DFT results

When the orthorhombic Ge2MgO5 (110) surface [Cmcm] is calculated with r2SCAN, the ionization energy is 7.12 eV.
When the (102) surface of Rh2FeSn [I4/mmm] is calculated with r2SCAN, the surface energy is 1.79 J/m².
When monoclinic Cu2Rb2Se4Th [C2/m] is calculated with HSE06, the computed band gap is 1.66 eV.
We ran r2SCAN on α-Mg2O7V2 [P21/c] and found that its shear modulus is 57 GPa and its Young's modulus is 143 GPa.
When Pb9TiO11 [P4] is calculated with HSE06, the computed band gap is 2.41 eV.
We ran r2SCAN on orthorhombic AgNa3O2 [Ibam] and found that its free energy of adsorbed OH is 0.41 eV, its overpotential of oxygen evolution is 0.95 V, its free energy of the step from OH to O is 2.18 eV and its distance from 1.6 eV of the free energy of the step from OH to O is 0.58 eV.
Experimentally, O3Tl2 (Ia-3) has a formation enthalpy of -390 kJ/mol, or -0.809 eV/atom (298 K, Kubaschewski thermochemical tables). We ran r2SCAN on cubic O3Tl2 [Ia-3] (no spin) and found that its formation energy is -0.78 eV per atom.
When monoclinic DyP2Pt8 [C2/m] is calculated with r2SCAN, the density is 16.64 g/cm³, the energy above competing phases is -7 meV/atom and the states at Fermi level is 0.40 per eV per atom.
We ran r2SCAN+U on trigonal FeLaO6Te [P-31c] and found that its density is 5.67 g/cm³ and its energy above competing phases is -24 meV/atom.
We ran r2SCAN on MnPt7Sb2 [I4/mmm] and found that its energy of the cheapest swap of two unlike atoms is 1.16 eV.
When a neutral vacant nitrogen site in rhombohedral EuHfN2 [R-3m] (N-rich) is calculated with r2SCAN, the formation energy is 3.88 eV.
When orthorhombic La2SbSn [Cmcm] is calculated with r2SCAN, the density is 6.32 g/cm³, the energy above competing phases is 13 meV/atom, the cohesive energy is 4.63 eV/atom and the states at Fermi level is 0.52 per eV per atom.
In experiments on O5Pb2W (phase not stated), the static permittivity is 16.4 (ceramic, microwave frequency). When monoclinic O5Pb2W [C2/m] is calculated with r2SCAN+U, the static dielectric constant is 18.1.
When orthorhombic La4Ni3O10 [Cmce] is calculated with r2SCAN, the formation energy is -2.69 eV per atom.
When tetragonal Te4Zr5 [I4/m] (anion: Te) is calculated with r2SCAN, the energy of hydrolysis to H2Te is -0.50 eV per H₂O.
We ran r2SCAN on trigonal Ge2O6Zr [P-31m] and found that its energy of a vacancy of O in a face is 3.43 eV.
We ran r2SCAN on B2 AuMg and found that its magnetic moment is 0.00 μB per atom.
In the lab, AgSbSe2 (Fm-3m) shows a formation enthalpy of -91 kJ/mol (298 K, EMF). We ran r2SCAN+rVV10 on orthorhombic AgSbSe2 [Pnma] and found that its formation energy is -0.20 eV per atom.
We ran a learned potential, on a structure that the potential relaxed and DFT didn't on monoclinic GeO32Sr23Zr4 [Cm] and found that its volume by a learned potential, on a structure that it relaxed and DFT didn't is 17.20 Å³ per atom, its formation energy by a learned potential, on a structure that it relaxed and DFT didn't is -3.185 eV per atom and its energy above rivals by a learned potential, on a structure that it relaxed and DFT didn't is 56 meV per atom.
We ran r2SCAN on orthorhombic IrTaZn [Cmcm] and found that its density is 16.05 g/cm³, its energy above competing phases is 178 meV/atom, its cohesive energy is 5.85 eV/atom and its states at Fermi level is 0.75 per eV per atom.
When the tetragonal SmTe6Tl9 (110) surface [I4/m] is calculated with r2SCAN+rVV10, the surface energy is 0.32 J/m².
We ran r2SCAN+rVV10 on rhombohedral SeSn8Te7 [R3m] and found that its bulk modulus is 37 GPa.
When the (110) surface of MnV2O5 [Cmcm] is calculated with r2SCAN+U+rVV10, the surface energy is 1.01 J/m².
When the cubic C4HfTa3 (100) surface [Pm-3m] is calculated with RPBE (remark: on the HfTaC2 side of (100), O next to Hf, H to C and Hf), the barrier to splitting gaseous H2O in RPBE is 0.14 eV, the barrier to splitting adsorbed H2O in RPBE is 0.54 eV and the transition-state energy for splitting H2O in RPBE is 0.14 eV.
When Al2CdSe4 (I-4) is measured, the bulk modulus is 52.1 GPa (defect chalcopyrite, second-order Birch-Murnaghan fit, high-pressure X-ray diffraction). When defect chalcopyrite Al2CdSe4 is calculated with r2SCAN, the bulk modulus is 39 GPa.
We ran r2SCAN+rVV10 on orthorhombic PdS2 [Pbca] and found that its magnetic moment is 0.00 μB per atom.
When trigonal Cu3LaSe3 [P-31m] is calculated with r2SCAN, the volume is 21.2 Å³ per atom.
When orthorhombic MnNbP [Pnma] is calculated with r2SCAN, the density is 7.34 g/cm³, the energy above competing phases is -68 meV/atom, the cohesive energy is 5.21 eV/atom and the states at Fermi level is 0.51 per eV per atom.
We ran HSE06 on Cd2SeS [Pna21] and found that its computed least direct gap is 1.84 eV, its computed band gap with spin-orbit coupling is 1.76 eV, its density is 5.13 g/cm³ and its energy above competing phases is 3 meV/atom.
When monoclinic Mo7Se16W [Cm] is calculated with HSE06, the computed band gap is 1.42 eV.
We ran r2SCAN on a dilute Ga impurity in β-W and found that its heat of solution of Ga on W's site is 0.51 eV, its heat of solution of Ga on W's site at saturation is 0.62 eV and its change of volume by one atom of Ga on W's site is -2.8 Å³.
When the orthorhombic BBaBiO4 (100) surface [Pnma] is calculated with r2SCAN+rVV10, the surface energy is 0.61 J/m².